Calculations on a nanosheet of SrS2O6 (R3) (1 layer) with HSE06+D3 yield a computed band gap of 7.33 eV.
With TM, we obtain for GaAl3P2Sb2 (Cm) a computed band gap of 0.39 eV.
With DFT (PBEsol), we obtain for NaLiBe2Sb2 (P4mm) a computed band gap of 0.73 eV.
With GLLB-SC, we obtain for ordered In0.5Al0.5As (P3m1) a computed band gap of 1.32 eV.
With HSE06 hybrid DFT, we obtain for a (100)-cut slab of BaZnAl3 (about 13 Å thick, with Cd for the outermost Zn) a computed band gap of 0.00 eV.
Calculations on a (110)-cut slab of YAuAgIn (about 10 Å thick, with Cu for the outermost Ag) with vdW-DF-C09 yield a computed band gap of 0.00 eV.
Calculations on the (101) surface of La5In3 (I4/mcm) (8.3 Å film) with DFT (PBEsol) yield a computed band gap of 0.00 eV.
Calculations on the PdNi3 (11-20) surface (R-3m) (3.9 Å film) with DFT-LDA yield a computed band gap of 0.00 eV.
Calculations on a (110)-cut slab of Ir2Co (about 9 Å thick ({100} on the underlying cubic axes)) with HSE06 hybrid DFT yield a computed band gap of 0.00 eV.
Calculations on ZrCoGe (Cmc21) with HSE06 hybrid DFT (remark: doubtful: the cell isn't fully relaxed) yield a computed band gap of 0.00 eV.
With HSEsol, we obtain for the AlGeP (11-20) surface (P3m1) (5.9 Å film) a computed band gap of 0.00 eV.
With DD-r²SCANH, we obtain for K2RbAuBr2 (Imm2) a computed band gap of 5.20 eV.
Calculations on the Ba5Sb4 (001) surface (Cmce) (9.0 Å film) with DFT (PBEsol) yield a computed band gap of 0.98 eV.
Calculations on the (100) surface of BaCoAuP (P4/nmm) (5.7 Å film) with r2SCAN meta-GGA yield a computed band gap of 0.00 eV.
Calculations on Be2Zn3SSe4 (I-4m2) with HISS yield a computed band gap of 3.45 eV.
With WC, we obtain for the LaCuO3 (010) surface (Pbcm) (6.3 Å film) a computed band gap of 0.54 eV.
Calculations on the WMoGe2Si2 (010) surface (Amm2) (4.6 Å film) with DFT (PBEsol) yield a computed band gap of 0.00 eV.
With HSE06 hybrid DFT, we obtain for BaPdS2 (Cmcm) a computed band gap of 1.32 eV.
With HSE06 hybrid DFT, we obtain for ZrTiSi2O8 (I-4) a computed band gap of 4.10 eV.
With HSE06 hybrid DFT, we obtain for YWN3 (C2/c) a computed band gap of 3.35 eV.
With HSE06 hybrid DFT, we obtain for the MgY2Ag (110) surface (P4/mmm) (7.8 Å film) a computed band gap of 0.00 eV.
With DD-r²SCANH, we obtain for GaSe (Amm2) a computed band gap of 2.07 eV. Measurements on GaSe (phase not stated) find a band gap of 2.0 eV.
Calculations on RbNbI2Cl4 (P-1) with HSE06 hybrid DFT yield a computed band gap of 1.94 eV.
With HISS+SOC, we obtain for IrPdGe2 (Pmn21) a computed band gap of 0.00 eV.
With vdW-DF3-opt1, we obtain for MgNi6Ge6 (P6/mmm) a computed band gap of 0.00 eV.
Calculations on the IrGeP (110) surface (Pmn21) (10.1 Å film) with r2SCAN meta-GGA yield a computed band gap of 0.00 eV.
With r2SCAN meta-GGA, we obtain for BaPb3Ti2Nb2O12 (I4mm) a computed band gap of 0.00 eV.
With HSE06 hybrid DFT, we obtain for a sheet of VOCl (Pmmn) (1 layer) a computed band gap of 2.45 eV. Experimentally, bulk VOCl (orthorhombic layered oxyhalide (FeOCl type), Pmmn) has a band gap of 2.0 eV (optical absorption).
With HSEsol, we obtain for CaRuO3 (Pnma) a computed band gap of 0.00 eV. In the lab, CaRuO3 (Pnma) shows a band gap of 0 eV (a metal, no gap).
With r²SCAN+D3(BJ), we obtain for Sb6SeTe8 (C2/m) a computed band gap of 0.25 eV.
With DFT (PBEsol), we obtain for 1T-CrTe2 a computed band gap of 0.00 eV.
With r2SCAN meta-GGA, we obtain for Cd2SeTe (Cm) a computed band gap of 0.94 eV.